{"compound": "LaRuAl", "space_group": "C2/m", "method": "MACE-MPA-0 (machine-learned potential)", "V/N [Å^3/atom]": 22.6}
{"compound": "trigonal Ba3Sc2HfO9", "space_group": "P-3m1, no. 164", "system": "-0.5% biaxial strain in the (0001) plane", "method": "vdW-DF-cx", "density of electronic states g(E) within roughly 0.4 eV on either side of the Fermi level [states/eV per atom]": 0.790, "strain-induced change in total energy [meV atom⁻¹]": 0.515, "average in-plane stress (tensile positive) [GPa]": -1.186}
{"compound": "tetragonal LaPtAuAl2", "space_group": "P4/nmm, no. 129", "method": "PET-MAD-S 1.6 (machine-learned potential)", "G_Hill [GPa]": 28.92, "E_Hill [GPa]": 78.96, "elastic constant C11 [GPa]": 144.7, "elastic constant C12 [GPa]": 56.77, "elastic constant C13 [GPa]": 83.50, "elastic constant C33 [GPa]": 145.9}
{"compound": "tetragonal Ru4Co3", "space_group": "I4/mmm, no. 139", "method": "PET-OMat-S (machine-learned potential)", "incompressibility [GPa]": 220}
{"compound": "Ba5Bi2OTe", "space_group": "P4/mmm", "method": "hybrid DFT (HSE06)", "computed Eg (direct) [eV]": 0.996, "G_Hill [GPa]": 19.12, "E_Hill [GPa]": 47.96, "elastic constant C11 [GPa]": 63.91, "elastic constant C12 [GPa]": 19.72, "elastic constant C13 [GPa]": 17.27}
{"compound": "verbeekite (palladium diselenide)", "method": "optPBE-vdW", "V/N [Å^3/atom]": 21.4, "experiment": "PdSe2 (Pbca): volume = 21.20 Å³/atom (diffraction)"}
{"compound": "tetragonal Sc3Pt2In", "space_group": "P4/mmm, no. 123", "method": "DFT (PBEsol)", "V/N [Å^3/atom]": 18.9}
{"compound": "SnGeSe2", "space_group": "Fd-3m", "method": "optB88-vdW", "remark": "doubtful: it includes the strain energy of another functional's geometry", "formation energy from the elements [eV atom⁻¹]": -0.38}
{"compound": "AuCuZn2", "space_group": "Pmmn", "system": "-1.6% biaxial strain in the (001) plane", "method": "hybrid DFT (HSE06)", "V/N [Å^3/atom]": 14.3, "experiment": "unstrained AuCuZn2 (Fm-3m): volume = 14.26 Å³/atom (diffraction)"}
{"compound": "C4H5BrN2O", "space_group": "P-1", "system": "at 2 GPa", "method": "HSE06+D3(BJ)", "computed Eg (direct) [eV]": 4.871, "directional harmonic mean hole mass ⟨1/mh*⟩⁻¹ [m_e]": 2.263}
{"compound": "scrutinyite-type tin(IV) oxide", "method": "DFT (r2SCAN)", "median energy of optical excitations [eV]": 9.633}
{"compound": "cubic perovskite rubidium tantalate", "system": "on the lattice of KTaO3", "method": "hybrid DFT (HSE06)", "computed Eg (direct) [eV]": 4.000}
{"compound": "rhombohedral Fe2AsCl", "space_group": "R3m, no. 160", "method": "MACE-MPA-0 (machine-learned potential)", "incompressibility [GPa]": 57}
{"compound": "rhombohedral Cu6Sn", "space_group": "R-3m, no. 166", "system": "+1.5% biaxial strain in the (10-10) plane", "method": "hybrid DFT (HSE06)", "computed band-gap energy [eV]": 0.00}
{"compound": "orthorhombic copper cadmium tin selenide", "space_group": "Pmm2, no. 25", "method": "PET-OMat-S (machine-learned potential)", "ΔE vs. I-42m order [meV atom⁻¹]": 26.90}
{"compound": "rhombohedral Co3Pt2Al3", "space_group": "R-3m, no. 166", "method": "hybrid DFT (HSE06)", "formation energy from the elements [eV atom⁻¹]": -0.58}